Computed values

According to optB88-vdW, N substituting for O (next to 3 Sn) in Sn3SiO8 (R-3) (1 in 16) has a theoretical widest gap in the density of states around EF of 0.941 eV and a theoretical HOMO-LUMO gap of 0.941 eV.

At the GGA-PBEsol level, a Cu dopant on a Zn site (CuZn) (site 3 of 5) in Zn5CdSe5Te (Cm, no. 8) (20% Cu doping) shows a theoretical widest gap in the density of states around EF of 0.781 eV and a theoretical HOMO-LUMO gap of 0.000 eV.

In experiments on unstrained SnNaP (P63mc), the optical gap is 0.95 eV (from a Tauc plot for an indirect gap, at an unstated temperature, by diffuse reflectance). At the HSE03 level, SnNaP (Cmc21, no. 36) (ε_biaxial = +1%, strain plane (10-10) in the ordered-cell basis) shows a theoretical widest gap in the density of states around EF of 0.857 eV and a theoretical HOMO-LUMO gap of 0.857 eV.

Experiment gives undoped Al4C3 (R-3m) a band gap of 2.0 eV (approximate value). At the r²SCAN level, a Si dopant on an Al site (SiAl) (site 1 of 2) in rhombohedral Al4C3 (site fraction 1/16) shows a theoretical widest gap in the density of states around EF of 1.749 eV and a theoretical HOMO-LUMO gap of 0.000 eV.